DFT results

Calculations on C14 Mn2Ti with rVV10 yield a total magnetic moment per atom of 0.0 μB per atom. With r2SCAN0, we obtain for calcite-type iron(III) borate (R-3c, No. 167) (remark: in its own antiferromagnetic order) a total magnetic moment per atom of 0.0 μB per atom. With rVV10, we obtain for LaNiO2 (P4/mmm) (remark: in its own antiferromagnetic order) a total magnetic moment per atom of 0.0 μB per atom. With vdW-DF3-opt2, we obtain for hauerite (manganese disulphide) a total magnetic moment per atom of 0.3 μB per atom. Calculations on mullite-type Mn2BiO5 with BEEF-vdW (remark: in its own antiferromagnetic order) yield a total magnetic moment per atom of 0.0 μB per atom. Calculations on C15 Rh2Sm with SCAN (remark: 4f moments left out) yield a total magnetic moment per atom of 0.0 μB per atom. As measured, it has a saturation moment per atom of 0.177 μB (cubic Laves). With r2SCAN0, we obtain for filled skutterudite CeFe4P12 (Im-3) a total magnetic moment per atom of 0.0 μB per atom. Calculations on rhombohedral YbNaS2 (R-3m, No. 166) with vdW-DF3-opt2 (remark: in its own antiferromagnetic order) yield a total magnetic moment per atom of 0.0 μB per atom. When it is measured, the saturation moment per atom is 0.4 μB (in a saturating field, in the basal plane, high-field magnetization). With vdW-DF3-opt2, we obtain for B1 ytterbium monoarsenide a total magnetic moment per atom of 0.0 μB per atom. Calculations on TiAl3-type Pd3Ta with SCAN yield a total magnetic moment per atom of 0.0 μB per atom. With r2SCAN+D4, we obtain for Ba2CuTeO6 (C2/m) (remark: in its own antiferromagnetic order) a total magnetic moment per atom of 0.0 μB per atom. Calculations on tetragonal Cu3Ba2O4Cl2 (I4/mmm, No. 139) with PBE+D3 yield a total magnetic moment per atom of 0.1 μB per atom.